formula  space group  theory  V/N [Å3/atom]  expt.
β-Na2UO4  Pbca  r2SCAN meta-GGA  14  Na2UO4 (Pccn): volume = 14.49 Å³/atom (diffraction)
Li2MnWO6  R3  r²SCANh  9  -
Si2Te  Pmmn  r²SCAN+rVV10  25  -
Li2FeW2O8  P-1  r²SCAN+U  11  -
CaRu2As2  I4/mmm  r²SCAN+rVV10  18  -
NbCuGe  P4/nmm  r2SCAN meta-GGA  15  -
Li2LaZn2Si2  R-3m  r2SCAN meta-GGA  18  -
zinc-blende MnTe  -  r²SCAN+rVV10  31  MnTe (P63/mmc): volume = 26.62 Å³/atom (diffraction)
Cs2Al2Sb2O7  P-3m1  r2SCAN meta-GGA  20  -
Zn5In2Te8  P2  r²SCAN+rVV10  31  -
CsBaPS4  Pnma  r2SCAN meta-GGA  29  -
Mn5(TeO3)4Cl2  P21/c  r²SCAN+U+rVV10  16  volume = 15.94 Å³/atom (293 K, diffraction)
CaPdGe3  I4mm  r2SCAN meta-GGA  20  -
HP-Bi2O3  -  r²SCAN+rVV10  15  Bi2O3 (P-421c): volume = 16.88 Å³/atom (diffraction)
ScHf5N5  C2/m  r2SCAN meta-GGA  13  -
Zr5Co4Ni  P4/mmm  r2SCAN meta-GGA  16  -
Hf3InN  Cmcm  r2SCAN meta-GGA  18  -
Ba2S3  I41md  r2SCAN meta-GGA  29  -
Ag8Se  I4/mmm  r2SCAN meta-GGA  18  -
LaAg2Bi2  P4/nmm  r²SCAN+rVV10  27  -
YNi4As2  P42/mnm  r2SCAN meta-GGA  14  -
Ag2B2Te3S  C2  HSE06 hybrid DFT  22  -
GaAlSeS2  Cmc21  HSE06+D3  20  -
Ga2SiSe  Pna21  r²SCAN+rVV10  23  -